[HISS] cubic perovskite RbPbCl3 (Pm-3m): calculated lowest direct bandgap = 3.060 eV
[hybrid DFT (HSE06)] YAu2Cu3O6 (C2/m, #12): calculated lowest direct bandgap = 1.550 eV
[r2SCAN0] BaTa2Se2S4 (Cm, #8), at 0.5 GPa: calculated lowest direct bandgap = 2.703 eV
[DFT (r2SCAN)] Ru2Ge3 (R-3c, #167): calculated lowest direct bandgap = 0.340 eV; vs measured: Ru2Ge3 (tetragonal (high-temperature), P-4c2): band gap 0.34 eV (high-temperature phase, from resistivity, resistivity vs temperature)
[DFT (r2SCAN)] Li2CuPS4 (Pc, #7): calculated lowest direct bandgap = 2.340 eV
[hybrid DFT (HSE06)] Ta3V3N10 (Amm2, #38), -0.5% biaxial strain in the (001) plane: calculated lowest direct bandgap = 1.320 eV
[hybrid DFT (HSE06)] NiN4H6O4 (C2/m), at 6 GPa: calculated lowest direct bandgap = 3.147 eV, median ħω of optical transitions = 8.020 eV
[hybrid DFT (HSE06)] In4As3Sb (P-4m2, #115): calculated lowest direct bandgap = 0.222 eV
[EV93] Pb5MgSe3Te3 (P3m1, #156), on the lattice of Pb5CdSe3Te3: calculated lowest direct bandgap = 1.029 eV
[hybrid DFT (HSE06)] vacancy-ordered double perovskite cesium zirconium iodide: calculated lowest direct bandgap = 2.658 eV
[r2SCANh] La2PbHfO6 (R3, #146), on the lattice of La2PbTiO6: calculated lowest direct bandgap = 4.311 eV, median ħω of optical transitions = 8.686 eV
[HISS] C3S8 (P-1, #2), at 1 GPa: calculated lowest direct bandgap = 2.919 eV
[DFT (r2SCAN)] SnGaCl5 (Immm, #71): calculated lowest direct bandgap = 2.543 eV
[hybrid DFT (HSE06)] HfSi5N8 (I-4), +3% biaxial strain in the (001) plane: calculated lowest direct bandgap = 4.557 eV, E_strained − E_unstrained = 18.29 meV per atom, ⟨σ∥⟩ (tension positive) = 9.691 GPa
[hybrid DFT (HSE06)] C40 chromium disilicide (P6_222, #180), +2% uniaxial strain along [11-20], other dimensions held: calculated lowest direct bandgap = 1.593 eV, E_strained − E_unstrained = 6.093 meV per atom, uniaxial stress σ (positive in tension) = 8.556 GPa; vs measured: unstrained CrSi2 (P6222): smallest direct gap 0.67 eV (optical absorption)
[evGW0@r2SCAN] nitrogen (R-3c, #167) (remark: doubtful: the pseudopotential, basis or grid may have caused an error): calculated lowest direct bandgap = 14.55 eV; vs measured: N2 (Pa-3): optical gap 8.5 eV (film, 6 K, VUV absorption)
[evGW0@r2SCAN] Sb2Ga3As5 (Imm2, #44) (remark: doubtful: differences from other cells or methods may come from unequal k-meshes, smearings or other settings): calculated lowest direct bandgap = 1.669 eV
[hybrid DFT (HSE06)] Cs2TiClBr5 (I4mm, #107): calculated lowest direct bandgap = 2.838 eV
[hybrid DFT (HSE06)] BiGaSeO6 (P312, #149) (remark: doubtful: two programs disagree under PBEsol): calculated lowest direct bandgap = 3.164 eV
[DD-r2SCANH] C25H23NSe (C2, #5): calculated lowest direct bandgap = 3.735 eV
[hybrid DFT (HSE06)] Mg3WN4 (C2/m, #12), +1% biaxial strain in the (001) plane: calculated lowest direct bandgap = 3.829 eV, hole effective mass (harmonic mean over directions) = 0.824 m_e, E_strained − E_unstrained = 0.827 meV per atom, ⟨σ∥⟩ (tension positive) = 1.125 GPa
[DFT (r2SCAN)] calcium pyrotantalate (Fd-3m, #227), +0.5% uniaxial strain along [110]: calculated lowest direct bandgap = 2.697 eV
[HSE06+D3] I3F (Cmc21): calculated lowest direct bandgap = 2.389 eV, hole effective mass (harmonic mean over directions) = 2.394 m_e
[HSE06+D3(BJ)] C7H4I2Se (P2_1/m, #11), on the lattice of C7H4Br2Se: calculated lowest direct bandgap = 1.416 eV